Calculated properties

1. ordered PbZr0.5Ti0.5O3 (space group P4/mmm, #123): mBJ hole mass (harmonic mean over directions) 0.549 m_e
2. RuAl2 (space group P-3m1, #164): DFT (r2SCAN) volume 14.7 Å³/atom
3. Co2MgO4 (space group Pmmn, #59), biaxially strained by -2.4% in the (100) plane: DFT-PBE mean electron mass 1.10 m_e
4. ordered Si0.375Ge0.625 (space group P-43m, #215): PW91 Poisson's ratio (Hill average) 0.203, Vickers hardness (empirical estimate) 8.076 GPa, longitudinal speed of sound in a polycrystal 5.936 km/s, transverse speed of sound in a polycrystal 3.624 km/s, elastic Debye temperature 420.2 K
5. NbSe2, two-dimensional structure, +1% uniaxial strain along the shortest lattice vector: WC density of states within about 0.2 eV of the Fermi level 0.915 states/eV per atom, energy relative to the unstrained cell 0.805 meV/atom, uniaxial stress, positive in tension 0.775 N/m
6. Al3NiCoAg (space group P3m1, #156): DFT-PBE energy of formation -0.35 eV/atom
7. MoSSe (space group P-6m2, #187), biaxially strained by +1.6% in the (0001) plane: PBE+D3(BJ) (remark: without LO-TO splitting) top optical phonon 447 cm-1; vs lab value: MoSSe (P3m1): highest zone-centre phonon 442 cm⁻¹ (film, 1 layer, 10 K, Raman)
8. Mg6CdSe3Te4 (space group R3m, #160): DFT (LDA) volume 30.0 Å³/atom
9. Th (space group Fm-3m, #225), initial structure: fcc: DFT (r2SCAN) bulk modulus 51 GPa; vs lab value: bulk modulus 57.7 GPa (fcc)
10. HSnPO3, two-dimensional structure: SCAN hole mass (harmonic mean over directions) 1.761 m_e
11. Bi2Ag3Cs3 (space group P-6m2, #187): DFT-PBEsol calculated band gap 0.00 eV
12. LaLuAl2O6 (space group I-42m): AM05 calculated band gap 3.79 eV
13. AlBN2 (space group R3m, #160), ε_biax = +2% in the (0001) plane, all other strains zero: PET-OMat-S (machine-learned potential) energy relative to the unstrained cell 11.39 meV/atom, mean in-plane stress, positive in tension 10.47 GPa
14. Cu2FCl (space group P4/mmm), at 2 GPa: PBE+U volume 13.9 Å³/atom
15. Ni3Si (space group Pm-3m, #221), biaxially strained by +3.6% in the (111) plane: DFT-PBE mean Fermi velocity 1.647 10⁵ m/s, energy relative to the unstrained cell 37.14 meV/atom, mean in-plane stress, positive in tension 13.87 GPa
16. ZrN (space group P63/mmc, #194), biaxially strained by -0.5% in the (11-20) plane: DFT (r2SCAN) (remark: doubtful) mean Fermi velocity 4.694 10⁵ m/s